At the PET-OMat-S (machine-learned potential) level, β-NiMn (uniaxial strain ∥ [110]: -1.6%) shows a mean atomic volume of 12 Å^3/atom. As measured, unstrained NiMn (Pm-3m) has a volume of 13.23 Å³/atom (diffraction).